Computed values

- Ba2CaPd3O6 (Fmmm), neutral O vacancy, site 32p at 0.19 0.12 0.4, O-rich: r²SCAN unrelaxed defect formation energy 3.58 eV, change in net magnetic moment 0.0 Bohr magnetons
- Gd1 Ni1 P1 (10-10) (P63/mmc), top layer 0.5 Gd (out of 2 Gd), then Ni (out of NiP), P (out of NiP), 1.5 Gd (out of 2 Gd) and NiP: r²SCAN sphere-integrated magnetic moment of the topmost gadolinium atoms 7.19 Bohr magnetons
- Au1 Ba1 Ge2 Si1 Sr1 (111) (Fmmm), top layer AuGe, then BaSr: r²SCAN surface energy 0.64 J m-2
- AgBi3O2(PO4)2 (P1), N on O's site, site 1a at 0.21 0.51 0.73: r2SCAN with HSE06 band edges (remark: further charges may be stable) number of unpaired electrons (q = 0) 1, number of unpaired electrons (q = -1) 0.00
- cubic hafnium vanadate (Pa-3), neutral point defect v_O, site 24d at 0.06 0.7 0.41, O-rich: r²SCAN unrelaxed defect formation energy 5.88 eV, change in net magnetic moment 2 Bohr magnetons
- Mg1 O6 Pd2 Pt1 (Cmmm), point defect V_Mg: r2SCAN with HSE06 band edges acceptor ionization energy (0/1−) 0.01 eV, (0/1−) level's depth below the conduction band minimum 0.48 eV, (1−/2−) level relative to the valence band maximum 0.04 eV, (1−/2−) level's depth below the conduction band minimum 0.44 eV
- HfZrO4 (Pc), La on Hf's site next to La on Hf's site, an ordered alloy: r²SCAN (remark: La_Hf–La_Hf(-2) can rearrange into a lower defect; La_Hf–La_Hf can rearrange into a lower defect) Eb (La_Hf′ + La_Hf′ -> (La_Hf–La_Hf)′′, isolated defects minus complex) -0.27 eV
- 2H-moly disulfide, point defect Mo_i: r2SCAN+rVV10 with HSE06 band edges (remark: further charges may be stable) number of unpaired electrons (q = +3) 3, number of unpaired electrons (q = +2) 2, number of unpaired electrons (q = +1) 1, number of unpaired electrons (q = -1) 1, number of unpaired electrons (q = -2) 0.00
- Ba2 Co1 O6 U1 (110) (Fm-3m), top layer half a plane of O, then Ba2CoUO2, from the bulk band edges: HSE electron affinity χ 3.16 eV
- TiRh4Ga3 (P4/mmm), (100) surface, ending in TiRh2Ga over Rh2Ga2 and, on the other side, ending in Rh2Ga2 over TiRh2Ga: r²SCAN mean surface energy γ 1.62 J m-2, tensile surface stress averaged over both faces and all in-plane directions 5.4 N/m
- Co1 Cu1 O8 P2 (001) (P21/m), top layer O, then P, from the bulk band edges: HSE (remark: The electron affinity lies outside the usual range, so it may be wrong) valence band maximum below the vacuum level 9.46 eV
- C12H10MgO5S (021) (C2/c), top layer 2 H, then half a plane of H2O2 and C2HO, from the bulk band edges: HSE valence band maximum below the vacuum level 6.30 eV
- LaAlO3 (lanthanum aluminium oxide) (R-3c), diffusion of the F_O-V_O complex, rhombohedral, q = +3: r²SCAN (remark: The guest and the vacancy have formal charges of one sign, so they may repel, and be kept together only by the definition) migration barrier for 3D diffusion 0.69 eV, energy of the highest saddle point for an impurity jump 0.64 eV
- Ba3 O9 Sb2 Sr1 (P-1), point defect F_O, site 2i at 0.42 0.26 0.57, in the growth that favours it most: r2SCAN with HSE06 band edges formation energy in the +1 charge state with the Fermi level at the valence band maximum -2.04 eV, formation energy in the 0 charge state with the Fermi level at the valence band maximum 2.00 eV, formation energy in the -1 charge state with the Fermi level at the valence band maximum 4.92 eV
- Sr2GaTaO6 (I4/m), Ho on Sr's site: r2SCAN with HSE06 band edges (remark: further charges may be stable) luminescence band width at room temperature for capture of a hole by the defect with charge 0 0.70 eV
- RhSF (P3m1), Cl on F's site, in the growth that favours it most: r2SCAN+rVV10 with HSE06 band edges formation energy in the 0 charge state with the Fermi level at the valence band maximum 0.39 eV
- Cu2 Ga1 La1 O7 Sr2 (310) (Ima2), top layer Cu, then Sr, from the bulk band edges: HSE electron affinity χ 2.43 eV
- Au1 Nd2 O1 P2 (C2/m): r²SCAN mean atomic volume 20.2 A^3/atom; vs expt.: volume 19.65 Å³/atom (293 K, diffraction)
- AgGa0.733In0.267O2 (R-3m), random alloy: r²SCAN enthalpy of mixing 17.4 meV atom⁻¹, interaction parameter Ω 0.357 eV per shared site, density 7.27 g cm⁻³, excess volume relative to Vegard's law -0.1 %
- Ag1 Ba1 Te3 Y1 (Cmcm), point defect N_Te, site 4c at 0 0.08 0.25: r2SCAN+rVV10 with HSE06 band edges acceptor ionization energy (0/1−) 0.02 eV, (0/1−) level's depth below the conduction band minimum 1.34 eV
- galena (lead monosulfide), point defect Tl_Pb: HSE acceptor ionization energy (0/1−) 0.00 eV, (0/1−) level's depth below the conduction band minimum 0.81 eV
- CaVxSn1−xO3 (x = 0.25) (Pnma), random substitutional alloy: r2SCAN+U enthalpy of mixing 17.1 meV atom⁻¹, interaction parameter Ω 0.456 eV per shared site, net magnetic spin moment μ_spin 0.00 Bohr magnetons per atom, density 5.26 g cm⁻³, excess volume relative to Vegard's law 0.3 %
- ZrO2 (zirconium(IV) oxide), zirconium vacancy diffusion, monoclinic, q = -4: RPA+ on r2SCAN's orbitals (remark: not checked against measurements) activation energy for one hop over the second-shortest distance (3.44 Å) 2.90 eV
- Ca2RhSi (R3m): r2SCAN+rVV10 E_exf 50.4 meV/Å², energy of exfoliation 181 meV atom⁻¹, density of states D(EF) of the free-standing layer 0.81 per eV per atom, monolayer WF 2.82 eV, layer thickness between outermost atomic planes 3.62 Å